First-principles data

Na3Bi (Fm-3m), (110) surface, 16.1 Å film
functional: r2SCAN
remark: doubtful: the gap is so narrow that the bands may be crossed or inverted
calculated minimum direct band gap: 0.104 eV
experiment: Na3Bi (6-layer polytype, P63/mmc): band gap 0.07 eV (film, 4 layers, 4.5 K, scanning tunnelling spectroscopy)

magnesium tin oxide MgSn₅O₆ (No. 25), 2D sheet, 1 layer
functional: PBEsol+D3
remark: doubtful
E_vac − E_CBM: 2.6 eV